Crystal	Symmetry	Case	Method	Result	expt.
PbTiN2	P4/nmm	-2.4% biaxial strain in the (100) plane	PBEsol	E(ε) − E(0) 9.847 meV/atom; mean biaxial stress (tension positive) -4.977 GPa	-
tetragonal La₂ScAlSe₆	P4/mmm	-	r2SCAN	electron band mass 0.38 m_e	-
rock-salt vanadium carbide	-	-	PET-OMat-S (machine-learned potential)	cell volume per atom 9.0 Å³/atom	volume 9.14 Å³/atom (diffraction)
tetragonal Sr₂ZrNbO₆	P4/m	-	MACE-MPA-0 (machine-learned potential)	heat of formation -3.13 eV/atom	-
cubic La₂CoSnO₆	Fm3̄m	-	r2SCAN	theoretical E_gap 0.00 eV	-
Cs2PbO3	Cmcm	-	PBEsol	cell volume per atom 22.1 Å³/atom	-
SnC	P63mc	-	PBEsol	theoretical min. direct gap 0.663 eV	-
WN2	Fd-3m	-	GW (G₀W₀@PBE)	theoretical min. direct gap 0.837 eV	-